Computed values

In3P2As (010) surface (space group Imm2, No. 44), slab thickness = 12.6 Å; r²SCAN; calculated band gap: 1.15 eV
CuPt-ordered InGaSb2 (11-20) surface, slab thickness = 8.9 Å; PBE+D3(BJ); calculated band gap: 0.69 eV [measured: bulk Ga0.5In0.5Sb (alloy, F-43m): band gap 0.34 eV]
TaNbSe8 (100) surface (space group P422, No. 89), slab thickness = 17.7 Å; PBE; work function: 5.32 eV
Li9Al4 (space group C2/m, No. 12); r²SCAN+D3(BJ); density of states within about 0.4 eV of the Fermi level: 0.237 states/eV per atom
L21 NbRu2Al (110) surface, slab thickness = 4.3 Å; PBEsol; work function: 4.63 eV
WMoSi4 (100) surface (space group Cmmm, No. 65), slab thickness = 6.8 Å; PBE; surface energy: 2.21 J/m²
CoPd (space group R-3m); PBE; net magnetic moment: 1.12 μB per atom [measured: CoPd (alloy, Fm-3m): saturation moment per atom 1.165 μB (magnetic induction)]
C54 TiGe2 (space group Fddd), (100) surface, 3.7 Å film; MS2 (remark: doubtful: it includes the strain energy of another functional's geometry); surface energy: 1.70 J/m²